Q: What does r2SCAN+D3(BJ) give for Nb4S5Se3 in Cm, #8?
A: The mean distance from the Nb site to its 6 nearest neighbours is 2.520 Å.

Task: estimate the GGA-PBEsol result for La2IrNi2 in Immm.
Answer: lowest optical phonon at the zone centre (negative if imaginary) 87.25 cm⁻¹, electron-phonon coupling constant λ 0.878 and electrons' mean free path at 300 K 2.371 nm

Task: estimate the r2SCAN+D3(BJ) result for Te2Ti3 in I4/mmm, #139 (fixed Hf3Te2 cell).
Answer: lowest optical phonon at the zone centre (negative if imaginary) 51.00 cm⁻¹

Q: What does LDA give for Cr3Si-type PtTa3?
A: The bulk modulus is 253 GPa.

Q: What does r²SCAN give for Ge2Ir3PtSi2 in Amm2, #38?
A: The volume is 14 Å³ per atom.

Task: estimate the HSE06 result for B2 CoTi in Pm-3m, #221 (+6.75% shear deformation between [001] and [110]).
Answer: density of states within about 0.2 eV of the Fermi level 0.311 states/eV per atom, spin polarisation near the Fermi level 57.82 % and largest spin moment on one atom 1.674 μB

Task: estimate the HSE06 result for InNi2Sn in P6_3/mmc, #194 (remark: without LO-TO splitting).
Answer: highest zone-center phonon frequency 222 cm⁻¹

Task: estimate the r2SCAN+SOC result for AuCu4Sn3 in Pmm2.
Answer: density of states within about 0.4 eV of the Fermi level 0.379 states/eV per atom

Task: estimate the r2SCAN+rVV10 result for AgO2Pd in P6_3/mmc, #194.
Answer: formation energy -0.4 eV per atom

Task: estimate the GGA-PBEsol result for α-cristobalite germanium(IV) oxide (+3% (110) biaxial strain).
Answer: static dielectric constant 6
Experimentally, unstrained GeO2 (P42/mnm) has a static permittivity of 14.5 (single crystal, in the basal plane, infrared reflectance).

Task: estimate the AM05+SOC result for H6Mg2Pb in P4/mmm, #123.
Answer: lowest optical phonon at the zone centre (negative if imaginary) -151.8 cm⁻¹

Task: estimate the HSE06 result for CrTi5 in P-1, #2.
Answer: volume 16 Å³ per atom